## HfSi3C3Sn in Cm
PET-OMat-S (machine-learned potential) results
mean atomic volume: 14.7 A^3/atom

## monoclinic ordered W<sub>0.75</sub>Mo<sub>0.25</sub>Se<sub>0.75</sub>Te<sub>1.25</sub> in Pm
r2SCAN+D3(BJ) results
mean atomic volume: 24.2 A^3/atom

## cubic TiGe in Fm-3m
SCAN results
mean atomic volume: 16.9 A^3/atom

## cubic OsMg<sub>2</sub>H<sub>6</sub> in Fm-3m, +3% biaxial strain parallel to (111), zero out-of-plane strain
GW (G0W0 from PBE) results
calculated minimum direct band gap: 4.540 eV

## hexagonal AlZr<sub>2</sub>N in P6<sub>3</sub>/mmc, biaxially strained by -2% in the (0001) plane
PET-MAD-S 1.6 (machine-learned potential) results
strain energy E<sub>s</sub>: 11.94 meV per atom
mean in-plane stress σ<sub>∥</sub> (positive = tensile): -5.840 GPa

## hcp copper in P6<sub>3</sub>/mmc
PBE results
mean atomic volume: 11.9 A^3/atom
observed: Cu (Fm-3m): volume = 11.81 Å³/atom (diffraction)

## orthorhombic WSb<sub>2</sub> in Pnnm
PBEsol results
DOS within ~0.2 eV of E<sub>F</sub>: 0.797 states/eV per atom

## ErReAg4 in F-43m
PBEsol results
net spin moment: 0.53 μ_B/atom